Ta8Au (I4/mmm), (110) surface, 20.4 Å film | DFT (r2SCAN) | surface energy: 3.0 J/m²
(101̄0)-oriented Cs₂LaAgI₆ surface (P3̄m1, no. 164), 7.2 Å thick film | SCAN+rVV10 | calculated band gap: 3.0 eV
(010)-oriented InAlTe₃ surface (Cc, no. 9), 12.9 Å thick film | hybrid DFT (HSE06) | electron affinity: 4.0 eV
(001)-oriented Au₅Ag₆Zn surface (Immm, no. 71), 12.0 Å thick film | BEEF-vdW | calculated band gap: 0.0 eV
MgZnGe₄O₁₀ (C2, no. 5) | N12 | volume: 11 Å³ per atom
(100)-oriented Mn₂CrCGe surface (I4/mcm, no. 140), 7.8 Å thick film | hybrid DFT (HSE06) (remark: doubtful) | work function: 3.5 eV
Mo₃Cr (P4/mmm, no. 123) | hybrid DFT (HSE06) | mean Fermi velocity: 4.845 10⁵ m/s
ScIr₂Ga₄ (R3̄m, no. 166), substitutional zinc impurity at the gallium site (10-fold site), substitution level 1/16 | hybrid DFT (HSE06) | substitution energy: 0.5 eV
Ga₂S₂Te (I4₁md, no. 109), substitutional tungsten impurity at the gallium site, substitution level 1/16 | DFT (r2SCAN) (remark: doubtful: a missing or small moment may come from starting with too little spin, or none) | net spin moment of the cell: 1 μB | largest spin moment on one atom: 0.550 μB
Ba2HfSe4 (I4/mmm), (100) surface, 7.7 Å film | HISS | calculated band gap: 1.9 eV
Rh8Cu (I4/mmm), (100) surface, 8.0 Å film | HSEsol | density of states within about 0.2 eV of the Fermi level: 0.793 states/eV per atom
CrTe₂I (C2/m, no. 12), 2D form, 2L | HSE06+D3(BJ) | calculated band gap: 1.2 eV
Ti6VMoC4 (R3m), neutral C vacancy (next to 6 Ti), 24-atom cell | DFT (PBEsol) | density of states within about 0.4 eV of the Fermi level: 0.857 states/eV per atom
CsTlTeSe2 (C2/m), (010) surface, 8.1 Å film | MS1 | ionization potential: 3.9 eV
(100)-oriented Mg₂ZnO₃ surface (P4/nmm, no. 129), 9.0 Å thick film | PBEsol+D3(BJ) | ionization potential: 4.3 eV
(110)-oriented Sc₃VRu₄ surface (P4/mmm, no. 123), 8.8 Å thick film | DFT (r2SCAN) | mean distance to the nearest neighbour: 2.594 Å | distance between the film's outermost nuclei: 6.876 Å | shortest distance between two atoms: 2.410 Å
Rh3Ni (Pm-3m), (111) surface, 10.7 Å film | DFT (r2SCAN) (remark: doubtful) | work function: 5.0 eV
Ag₄TiSiTe₆ (Cm, no. 8) | DFT (PBEsol) | energy of mixing from Ag2TiTe3 and Ag2SiTe3 in the Cmc21 structure: -1.953 meV/atom
Fe₆Co₄PdNi (P4mm, no. 99) | WC (remark: doubtful: it includes the strain energy of another functional's geometry) | formation energy: 0.0 eV per atom
Sc₂FePd (P4/mmm, no. 123) | DFT (r2SCAN) | lattice constant a: 3.202 Å | lattice constant c: 6.371 Å | density: 6.412 g/cm³ | mean distance to the nearest neighbour: 2.737 Å | mean distance from Fe to its 8 nearest neighbours: 2.704 Å
Sn3Si5 (Pm), neutral Si vacancy (site 5 of 5), 32-atom cell | DFT (r2SCAN) | mean outward shift of the defect site's first shell of neighbours: -0.590 Å | largest shift of a host atom: 2.247 Å
Zr₄ZnN₃ (P6₃/mmc, no. 194), neutral native zinc interstitial, 48-atom supercell | DFT (r2SCAN) | largest shift of a host atom: 1.329 Å
(0001)-oriented RhZn₂Ga surface (P6₃/mmc, no. 194), 15.8 Å thick film | r²SCAN+D3(BJ) | work function: 4.2 eV
MnAlGe (I4mm, no. 107) | hybrid DFT (HSE06) | calculated band gap: 1.9 eV [measured: MnAlGe (P4/nmm): band gap = 0 eV (metallic, no gap)]
(001)-oriented Fe₂Ir surface (Cmcm, no. 63), 6.0 Å thick film | DFT (PBEsol) (remark: not the ground state; doubtful) | mean distance to the nearest neighbour: 2.524 Å | distance between the film's outermost nuclei: 4.234 Å | shortest distance between two atoms: 2.501 Å
ScZrS (P4/nmm, no. 129), neutral scandium antisite on the sulfur site, 24-site supercell, all Δμ = 0 relative to the elemental phases | DFT (r2SCAN) | formation energy: 5.7 eV
Ti4AuC2Sb (P-6m2), neutral Au vacancy, 32-atom cell, from the pure elements | DFT (r2SCAN) | formation energy: 1.8 eV
Ra2LuSbO6 (Fm-3m) | MVS | calculated widest gap near the Fermi level: 4.506 eV | calculated gap between filled and empty levels: 4.506 eV
Fe₃Co₄Ni₅ (P2/m, no. 10) | DFT-LDA | density of states within about 0.4 eV of the Fermi level: 0.996 states/eV per atom | spin polarisation near the Fermi level: -33.17 % | largest spin moment on one atom: 2.596 μB
Ga₄Al₆P₅Sb₅ (P1, no. 1), neutral phosphorus vacancy (site 1 of 5), 40-site supercell, all Δμ = 0 relative to the elemental phases | TM (remark: doubtful: it includes the strain energy of another functional's geometry) | formation energy: 3.5 eV
Ru₃Ir₂Cu₂Al₃ (P1̄, no. 2), neutral aluminum vacancy (8-fold site), 30-site supercell, all Δμ = 0 relative to the elemental phases | PET-OMat-S (machine-learned potential) | formation energy: 3.9 eV
Ge₅Si₂ (Imma, no. 74), neutral silicon vacancy, 28-atom host supercell, Si-rich regime | DFT (PBEsol) (remark: doubtful: a label or description may not fit the structure that was computed) | formation energy: 2.1 eV